PtNi2Pb in No. 119 by PBEsol (remark: without LO-TO splitting) → ω_max(Γ) 189 1/cm
LaScIn4 in No. 191 by PBEsol (remark: without LO-TO splitting) → ω_max(Γ) 175 1/cm
TaNi5 in No. 216, +2.4% uniaxial strain parallel to [111] by HSE06 (remark: without LO-TO splitting) → ω_max(Γ) 453 1/cm
KCl2 in No. 139 by PBEsol (remark: without LO-TO splitting) → ω_max(Γ) 373 1/cm
delta-Al3Ni2 in No. 164, -3% uniaxial strain parallel to [11-20] by HISS (remark: without LO-TO splitting) → ω_max(Γ) 400 1/cm
PdNiO2 in No. 166, biaxially strained by -1% in the (0001) plane by MACE-MPA-0 (machine-learned potential) (remark: without LO-TO splitting) → ω_max(Γ) 511 1/cm
Mg3Al2O6 in No. 160 by r²SCAN (remark: without LO-TO splitting) → ω_max(Γ) 764 1/cm
ordered Ge0.25Sn0.75 in No. 122 by LDA (remark: without LO-TO splitting) → ω_max(Γ) 229 1/cm
alpha-strontium metasilicate, biaxially strained by -1.6% in the (100) plane by rigid-ion Morse (force field) (remark: without LO-TO splitting) → ω_max(Γ) 1021 1/cm
K2NaLiSSe in Pmm2, +1% biaxial strain in the (100) plane, other dimensions held by PBEsol (remark: without LO-TO splitting) → ω_max(Γ) 293 1/cm
GaAl3N3Sb in Cm by PBEsol (remark: without LO-TO splitting) → ω_max(Γ) 831 1/cm
dicopper tin trisulfide in No. 44, at p = 12 GPa by PET-OMAD-S (machine-learned potential) (remark: without LO-TO splitting) → ω_max(Γ) 407 1/cm
WCo2Ni in No. 139 by HISS (remark: without LO-TO splitting) → ω_max(Γ) 288 1/cm
LaIrPt in P-6m2 by PBEsol (remark: without LO-TO splitting) → ω_max(Γ) 217 1/cm
Cd2Ge in No. 225 by PET-MAD-S 1.6 (machine-learned potential) (remark: without LO-TO splitting) → ω_max(Γ) 106 1/cm
dinickel orthosilicate in No. 227, biaxially strained by +1.5% in the (111) plane by HSE06 (remark: without LO-TO splitting) → ω_max(Γ) 832 1/cm; vs expt.: unstrained Ni2SiO4 (Fd-3m): highest zone-centre phonon 848 cm⁻¹ (Raman)
Fe2Pd3Au in No. 123 by HSE06 (remark: without LO-TO splitting) → ω_max(Γ) 239 1/cm
ZrTiCu in P4/nmm by HSE06 (remark: without LO-TO splitting) → ω_max(Γ) 296 1/cm
CaGeTe2 in No. 6 by MACE-MPA-0 (machine-learned potential) (remark: without LO-TO splitting) → ω_max(Γ) 164 1/cm
ordered GaP0.75As0.25 in No. 156, +1% biaxial (11-20) strain at constant perpendicular cell length by PBEsol (remark: without LO-TO splitting) → ω_max(Γ) 364 1/cm
HgInPTe in R3m, on the lattice of HgInPSe by PBEsol (remark: without LO-TO splitting) → ω_max(Γ) 323 1/cm
LiBaN in No. 131 by PET-MAD-S 1.6 (machine-learned potential) (remark: without LO-TO splitting) → ω_max(Γ) 522 1/cm
FeSi-type cobalt monosilicide, +1.5% uniaxial strain parallel to [111] by vdW-DF2 (remark: without LO-TO splitting) → ω_max(Γ) 389 1/cm; vs expt.: unstrained CoSi (P213): highest zone-centre phonon 420 cm⁻¹ (single crystal, infrared reflectivity)
Ba3SrPb2S8 in C2 by PET-OMat-S (machine-learned potential) (remark: without LO-TO splitting) → ω_max(Γ) 292 1/cm